Computed values

## CsCuTiN2 [P-4m2]
PBE results
mean electron effective mass: 0.65 electron masses

## β1-PdZn
PBEsol results
lattice constant a: 2.865 Å
lattice constant c: 3.349 Å
density: 10.38 g/cm³
mean distance to the nearest neighbour: 2.628 Å
experiment: a = 2.899, c = 3.346 Å (diffraction)

## CsCu4Se3 [P4/mmm]
RPBE results
density of states at the Fermi level: 0.375 states/eV per atom

## Ga4C [R-3m], +0.5% (0001) biaxial strain
r2SCAN results
density of states within about 0.4 eV of the Fermi level: 0.212 states/eV per atom
energy relative to the unstrained cell: 0.379 meV/atom
mean in-plane stress, positive in tension: 0.637 GPa

## TaPtTe4 [C2/m], 4 GPa
PBE+D3(BJ) results
density of states within about 0.2 eV of the Fermi level: 0.587 states/eV per atom

## thortveitite-type In2Ge2O7, 6 GPa
r2SCAN results
lattice constant a: 6.647 Å
lattice constant b: 8.655 Å
lattice constant c: 4.895 Å
density: 5.863 g/cm³
mean distance to the nearest neighbour: 1.803 Å
shortest distance from In to its first shell of neighbours: 2.101 Å
experiment: In2Ge2O7 (C2/m): a = 6.647, b = 8.773, c = 4.918 Å (300 K, X-ray diffraction, on the paper's own axes)

## MgTiO3, two-dimensional (2D) nanosheet
r2SCAN+rVV10 results
electron affinity: 1.4 eV

## BaTiO3 [Amm2]
PBEsol results
lowest optical phonon at the zone centre (negative if imaginary): -73.84 cm⁻¹
mean electronic relative permittivity: 6.136
long-wavelength refractive index (mean over directions): 2.477
experiment: refractive index 2.395 (orthorhombic, at 589 nm, least principal value); BaTiO3 (P4mm): electronic permittivity 5.76 (approximate, square of visible refractive index 2.4)

## TaTiSiGe [Pm]
PBEsol results
formation energy: -0.5 eV per atom

## Ti2Se3S3, two-dimensional (2D) nanosheet, at the lattice parameters of Hf2Se3S3
PBE+SOC results
remark: doubtful
ionization potential: 5.4 eV

## NbW7 [P2/m]
PET-MAD-S 1.6 (machine-learned potential) results
formation energy: 0.0 eV per atom

## HfVSe4, sheet, -0.5% uniaxial strain along a shortest lattice vector
PBEsol results
lattice constant a: 3.496 Å
lattice constant b: 6.108 Å
mean distance to the nearest neighbour: 2.538 Å
height between the outermost atoms: 3.234 Å
shortest distance from Hf to its first shell of neighbours: 2.624 Å
longest distance from Hf to its first shell of neighbours: 2.630 Å

## Sn [Pmmn]
PET-OMat-S (machine-learned potential) results
volume: 28 Å³ per atom
experiment: Sn (I41/amd): volume 27.05 Å³/atom (diffraction)

## NbMoS2Se2 [P-6m2]
PBE+D3(BJ) results
formation energy: -0.9 eV per atom

## HfNbCN [R3m], +4.5% (0001) biaxial strain
PBEsol results
strain normal to the (0001) plane: -3.290 %

## CsCl-type FeRh
PBE results
volume: 14 Å³ per atom
experiment: volume 13.41 Å³/atom (diffraction)